First-principles data

formula  space group  system  method  remark  result  measured
tetragonal rutile stannic oxide  -  at 8 GPa  PBE+D3(BJ)  doubtful  shear modulus (Hill average) 64.66 GPa; Young's modulus (Hill average) 176.8 GPa  SnO2 (P42/mnm) at ambient pressure: shear modulus 101.8 GPa (single crystal, average of measured elastic constants), Young's modulus 263 GPa (298 K)
Hf₃V₂Se₈Te₂  P3m1  +1.5% uniaxial strain along [1-100], other dimensions held  LDA  -  net moment 0.15 μB per atom  -